orthorhombic KO(110)/cubic NaCl(100) interface by r2SCAN+rVV10 with HSE06 band edges -> valence band lineup (KO measured from NaCl) 2.82 eV, conduction band lineup (KO measured from NaCl) 0.371 eV
C40 TaSi2 (space group P6422) by r²SCAN -> B0 196 GPa [observed: bulk modulus = 192.5 GPa (295 K, resonant ultrasound spectroscopy)]